- orthorhombic Zn3SSe2 (Imm2): HSE06 computed E_gap 2.68 eV
- trigonal Cs2ZrCl6 (P-3m1), +1.5% uniaxial strain along [1-100], other dimensions held: PET-OMAD-S (machine-learned potential) total energy per atom referenced to zero strain 0.574 meV atom⁻¹, uniaxial tensile stress (negative in compression) 0.399 GPa
- CrAlS3 (Cmc21): PBEsol0 total magnetic moment per atom 0.60 μB/atom
- tetragonal Ta2W2Re (I4mm): MS-B86bl D(E) averaged from about 0.2 eV below to about 0.2 eV above EF 0.335 states/eV per atom
- orthorhombic Hf2TaWC4 (Cmmm): TPSS (remark: doubtful: it includes the strain energy of another functional's geometry) ΔHf -0.72 eV/atom
- trigonal BaTiAs2O8 (P-3m1): HSE06 theoretical density 4.158 g cm⁻³, average nearest-neighbor distance 1.795 Å, lattice parameter a 5.376 Å, cell parameter along the c axis 7.389 Å, average of the 4 shortest interatomic distances from the As site 1.673 Å
- rhombohedral ordered In0.2Al0.8N (R-3m), -0.8% biaxial strain in the (0001) plane: HSE06 computed E_gap 4.29 eV [experiment: In0.2Al0.8N (alloy, P63mc): band gap = 4.44 eV (film, in the basal plane, 300 K, spectroscopic ellipsometry)]
- half-Heusler LuNiSb: r2SCAN isotropic average of the lattice thermal conductivity tensor at 300 K 11.19 W/(m K), orientation-averaged phonon thermal conductivity at 300 K for isotopically pure material 11.44 W/(m K) [experiment: thermal conductivity = 5.9 W/(m K) (polycrystal, 300 K, less the electrons' part, laser flash)]
- tetragonal HgTe (P42/mnm), +1.5% biaxial strain in the (001) plane: r2SCAN total energy per atom referenced to zero strain 2.541 meV atom⁻¹, average of the two in-plane principal stresses (tension taken as positive) 0.722 GPa
- rhombohedral ordered LiCd0.5Zn0.5As (R3m): HSE06 computed smallest direct gap 1.025 eV, hole conductivity effective mass (directional harmonic mean) 0.160 m₀
- trigonal MoSeTe (P3m1): r2SCAN+rVV10 min. optical phonon freq. at Γ (imag. as negative) 121.4 cm⁻¹
- Na2LiRhCl6 (R3): r2SCAN+D3(BJ) ΔHf -1.63 eV/atom
- orthorhombic LaBiAl2O6 (Imm2), +1.5% uniaxial strain along [100]: HSE06 maximum first-shell Bi–neighbour separation r_max 3.058 Å, mean lateral strain ε_lat -0.255 %
- hexagonal BaCdOSe (P63mc), -0.75% biaxial strain in the (0001) plane: LDA static dielectric constant 11.3
- tetragonal LaRhP (I41md), -0.8% uniaxial strain along [110]: MN12-L computed E_gap 0.00 eV [experiment: unstrained LaRhP (I41md): band gap = 0 eV (a metal, no gap)]
- tetragonal NaNbO3 (P4mm): MACE-MPA-0 (machine-learned potential) min. optical phonon freq. at Γ (imag. as negative) 101.0 cm⁻¹